Calculated properties

DFT (r2SCAN) predicts that a neutral vacant antimony site in B₃PAsSb (#8) (36-atom cell) has a net spin moment of the cell of 1 μB and a largest spin moment on one atom of 0.296 μB.
DFT-PBEsol gives the Ni₃Pd(11-20) surface (#166) (7.7 Å film) a calculated band gap of 0.0 eV.
HSEsol gives the (100) surface of Hf2CoSn (P21/m) (5.4 Å film) a density of states within about 0.2 eV of the Fermi level of 0.509 states/eV per atom.
N12-SX predicts that the Zn₃Ti(0001) surface (#194) (4.3 Å film) (remark: doubtful: it includes the strain energy of another functional's geometry) has a surface energy of 1.5 J/m2.
N12 gives the high-pressure uranium(VI) oxide(100) surface (10.4 Å film) a calculated smallest direct gap of 1.745 eV. In experiments on bulk UO3 (P21), the band gap is 2.17 eV (experimental value quoted from Idriss).
BEEF-vdW predicts that the In₃Ag₇(100) surface (#12) (21.9 Å film) has a work function of 4.3 eV.
DFT-PBEsol predicts that the V₂Nb₄C₃(10-10) surface (#157) (18.2 Å film) has a work function of 3.5 eV.
HSE06+D3 gives a 2D slab of TeSe₂ (#12) (1 layer) an electron effective mass of 0.28 m_e.